Simulation summary

[PBEsol] Mg1 P1 Sb3 Si2 Zn1 (P1, No. 1): volume = 25.9 Å³ per atom
[r2SCAN] Ag2InGaO4 (Pnnm): volume = 13.3 Å³ per atom
[HSE06] Lu3 P2 Se1 (Immm, No. 71): volume = 21.5 Å³ per atom
[PBEsol] Sn1 Sr2 Te3 (Immm, No. 71): volume = 34.7 Å³ per atom
[HSE06] CdHgTe2 (Pmm2): volume = 35.3 Å³ per atom
[HSEsol] Ag1 Cu5 (Pmmm, No. 47): volume = 12.4 Å³ per atom
[HSE06] Ca1 Mn1 P2 Rh1 (I-4m2, No. 119): volume = 15.1 Å³ per atom
[PBEsol] Cd1 P4 (P21/c, No. 14): volume = 20.1 Å³ per atom [experimental value: volume = 20.67 Å³/atom (diffraction)]